First-principles data

(112̄0) Pb₂SeTe surface (No. 160), film thickness 6.5 Å
functional: DFT-r2SCAN
calculated smallest direct gap: 1.277 eV
measured: bulk PbSe0.5Te0.5 (alloy, Fm-3m): band gap 0.3 eV (300 K, optical gap)

Cs2SiH2F4 (C2/m)
functional: DFT-r2SCAN
calculated band gap: 6.24 eV

Ag₂CuNi₄Co₅ (No. 8)
functional: DFT-PBEsol
heat of formation: 0.21 eV per atom

Ta₃B₂ (No. 127), substitutional W impurity at the Ta site (12-fold site), 1/18 substitution
functional: SevenNet-l3i5 (machine-learned potential)
substitution energy: 0.05 eV